A (11-20) film of SrCaRhGa (about 11 Å thick (on the ordered crystal's own axes), with In for the outermost Ga) was studied in DFT-r2SCAN, where its work function Φ equals 3.19 eV.
Pd at the Sn position (Pd_Sn) in calcium tin oxide (No. 148) (substitution level 1/8) was studied in DD-RSH-CAM, where its calculated largest Eg near the Fermi energy equals 6.015 eV and its calculated highest occupied to lowest unoccupied eigenvalue gap equals 6.015 eV. In the lab, undoped CaSnO3 (R-3) shows a band gap of 4.4 eV (powder, optical absorption).
Within r²SCAN+rVV10, the (010) strontium iron niobate surface (No. 14) (d_slab = 11.1 Å) (remark: not the ground state) is found to have a net spin moment of 0.50 μB/atom.
F at the S position (F_S) in NiAs-type titanium(II) sulfide (substitution level 1/18) was studied in HISS, where its DOS near EF (about ±0.4 eV) equals 0.362 states/eV per atom.
Within vdW-DF2, Re substituting for Ti in LiNbO3-type ZnTiO3 (R3c) (1 in 8) is found to have a net magnetic moment of the simulation cell (spin only) of 3.002 μB.
Within r²SCAN+rVV10, V2CoNi2Si4 (P3m1) is found to have a DOS near EF (about ±0.2 eV) of 0.396 states/eV per atom, a degree of spin polarisation around EF of 55.06 % and a highest spin magnetic moment among all atomic sites of 0.734 μB.
the (11-20) Cu2NiRu surface (No. 160) (d_slab = 7.7 Å) was studied in DFT-HSE06, where its calculated bandgap energy equals 0.00 eV.
Within BEEF-vdW, the neutral Cu interstitial (Cu_i) in AlGa2InAs4 (No. 12) (32-atom supercell) is found to have a DOS near EF (about ±0.4 eV) of 0.335 states/eV per atom.
Within DFT-r2SCAN, Co at the Cu position (Co_Cu) in CuPd7 (No. 225) (substitution level 1/4) is found to have a degree of spin polarisation around EF of -31.06 % and a highest spin magnetic moment among all atomic sites of 2.407 μB.
Pb at the Nb position (Pb_Nb) in Cr3Si-type triniobium aluminide (substitution level 1/24) was studied in DFT-PBEsol, where its ΔE_sub equals 0.57 eV.
Sr at the Mg position (Sr_Mg) in VMgO2 (No. 12) (substitution level 1/8) was studied in r²SCAN+rVV10, where its net magnetic moment of the simulation cell (spin only) equals 0.000 μB and its highest spin magnetic moment among all atomic sites equals 2.316 μB.
Within TASK, the (100) Ag2MgSiTe4 surface (No. 121) (d_slab = 6.3 Å) (remark: doubtful: the cells may differ in a second way, such as a distortion that only some of them made, so their differences needn't come from the stated change) is found to have a CBM depth below vacuum of 2.80 eV.
SnSi2N4 (No. 11) was studied in DFT-PBEsol, where its static dielectric constant ε0 equals 10.4.
SnHgCu2Se3S (No. 8) was studied in MACE-MPA-0 (machine-learned potential), where its bulk modulus B equals 52 GPa.
the (010) Zn3MgSeTe3 surface (No. 8) (d_slab = 10.7 Å) was studied in HISS, where its valence band maximum below the vacuum level equals 6.22 eV.
Within DFT-PBEsol, the (110) CaBa3 surface (No. 123) (d_slab = 10.1 Å) is found to have a DOS near EF (about ±0.2 eV) of 1.446 states/eV per atom.
Within DFT-HSE06, a neutral Ag-on-Sn antisite defect (Ag_Sn) (site 1 of 2) in Sn4AgSb5 (No. 139) (50-atom host supercell, chemical potentials taken from the elemental phases) (remark: doubtful: it includes the strain energy of another functional's geometry) is found to have a formation energy of 0.23 eV.
Nb2Ir2GaBi (I-42d) was studied in DFT-PBEsol, where its hole conductivity effective mass (directional harmonic mean) equals 0.464 m0.
Within DFT-PBEsol, a neutral Bi vacancy defect (Vac_Bi) (site 1 of 2) in barium bismuth oxide (No. 146) (30-atom supercell) is found to have a mean radial displacement of the defect's first coordination shell (positive outward) of 0.186 Å and a largest atomic shift in the host crystal of 1.103 Å.
Cr2Te2BrI (Pmm2) was studied in r²SCAN+rVV10, where its net spin moment equals 1.02 μB/atom.
Ti substituting for V in NbVAl6 (P4/mmm) (1 in 4) was studied in DFT-r2SCAN, where its lattice parameter a equals 3.801 Å, its length of lattice vector c equals 8.453 Å, its average distance from the dopant site to its 12 nearest neighbors equals 2.781 Å and its relative variation of the volume per atom equals 0.977 %.
La6Ge2Te3S (No. 2) was studied in DFT-r2SCAN, where its lattice parameter a equals 4.452 Å, its lattice constant b equals 9.036 Å and its length of lattice vector c equals 10.09 Å.
Within PET-OMat-S (machine-learned potential), Cu2NaKRb2As2 (No. 6) is found to have a bulk modulus B of 17 GPa.
Ni2PdPt2Fe5 (No. 47) was studied in DFT-PBEsol, where its net spin moment equals 1.64 μB/atom.